Computed values

L10 CoPt was studied in PBE, where its density of states within about 0.4 eV of the Fermi energy equals 1.138 states/eV per atom, its spin polarization near E_F equals -58.38 % and its maximum site-projected spin moment equals 1.911 Bohr magnetons. Measurements on CoPt (P4/mmm) find an ordered moment of 1.7 μB (for Co, on a powder).
Within LDA, a 2D slab of indium monotelluride (InTe) [R3m] (1 layer) is found to have an ionization energy of 5.69 eV.
the calcium beryllium germanide CaBe2Ge2 [P4/nmm] was studied in PBEsol+D3(BJ), where its density of states within about 0.2 eV of the Fermi energy equals 0.140 states/eV per atom.
VTaO4 [I41md] was studied in PBEsol, where its formation energy per atom equals -2.63 eV per atom.
Within SevenNet-l3i5 (machine-learned potential), a neutral Si vacancy in SiGe [Pmma] (under +3% of biaxial strain in the (010) plane ({110} on the underlying cubic axes), 32-atom cell, Si-rich) is found to have a formation energy E_f of 2.18 eV.
A (001) slab of tungsten molybdenum silicide W2MoSi6 [Fmmm] (20.4 Å film) was studied in MACE-MPA-0 (machine-learned potential), where its surface energy γ equals 1.95 J/m^2.
Within WC, a (110) slab of α′-CoFe (8.0 Å film) is found to have an electron work function of 4.74 eV.
Within PBE, a (100) slab of barium aluminum silicide Ba3Al2Si2 [Immm] (10.6 Å film) is found to have an electron work function of 2.96 eV.